PBE+D3 run on rock-salt rubidium bromide (Fm-3m) finished: volume = 41 Å³/atom; vs measured: volume 40.65 Å³/atom (diffraction)
HSEsol run on KH3Se2O6 (Pbcn) finished: volume = 13 Å³/atom
LDA run on alpha-quartz GeO2 (P3121) finished: volume = 13 Å³/atom; vs measured: volume 13.53 Å³/atom (diffraction)
r2SCAN+D4 run on ZnErCsSe3 (Cmcm) finished: volume = 30 Å³/atom; vs measured: volume 29.45 Å³/atom (153 K, diffraction)
PBE+D3 run on strontium thiogallate (SrGa2S4) (Fddd) finished: volume = 23 Å³/atom
PBEsol run on Mn2Ta (P6_3/mmc) finished: volume = 13 Å³/atom; vs measured: volume 13.26 Å³/atom (diffraction)
r2SCAN+D4 run on ZnSc2S4 (Fd-3m) finished: volume = 20 Å³/atom
revTPSS run on K2CeP2O8 (I4_1/amd) finished: volume = 16 Å³/atom; vs measured: volume 15.86 Å³/atom (diffraction)
revPBE+D3 run on B2 RuGa (Pm-3m) finished: volume = 13 Å³/atom; vs measured: volume 13.64 Å³/atom (diffraction)
r2SCAN run on celestine (strontium sulfate) finished: volume = 13 Å³/atom; vs measured: volume 12.83 Å³/atom (diffraction)
B3LYP run on γ-silver iodide finished: volume = 39 Å³/atom; vs measured: volume 34.31 Å³/atom (diffraction)
revPBE run on cobalt phosphorus trisulfide (CoPS3) (C2/m) (remark: it relaxed far from the starting structure) finished: volume = 26 Å³/atom
revPBE run on InLa4SbS9 (P4_12_12) finished: volume = 26 Å³/atom; vs measured: volume 24.90 Å³/atom (293 K, diffraction)
r2SCAN run on FeSi-type manganese monosilicide finished: volume = 12 Å³/atom; vs measured: volume 11.82 Å³/atom (diffraction)
revPBE run on rutile NiF2 (P42/mnm) finished: volume = 12 Å³/atom; vs measured: volume 11.11 Å³/atom (diffraction)
LAK run on indium(III) telluride (In2Te3) (Imm2) finished: volume = 40 Å³/atom; vs measured: In2Te3 (F-43m): volume 35.18 Å³/atom (diffraction)
rVV10 run on demicheleite-(Cl) (BiSCl) (Pnma) finished: volume = 26 Å³/atom; vs measured: volume 25.79 Å³/atom (diffraction)
r2SCAN run on D022 titanium trialuminide (I4/mmm) finished: volume = 16 Å³/atom
BEEF-vdW run on LuFe2O4 (R-3m) finished: volume = 13 Å³/atom; vs measured: volume 12.34 Å³/atom (diffraction)
MS2 run on rubidium hexafluorozirconate (Rb2ZrF6) (P-3m1) finished: volume = 17 Å³/atom; vs measured: volume 17.60 Å³/atom (diffraction)
optB88-vdW run on manganese titanate-I finished: volume = 11 Å³/atom; vs measured: volume 10.89 Å³/atom (diffraction)
vdW-DF-cx run on mixed-valence perovskite AuCsBr3 finished: volume = 33 Å³/atom
r2SCAN+D4 run on cubic barium fluoride finished: volume = 20 Å³/atom; vs measured: volume 19.86 Å³/atom (diffraction)
r2SCAN+rVV10 run on SeCl4 (C2/c) finished: volume = 26 Å³/atom; vs measured: volume 27.18 Å³/atom (diffraction)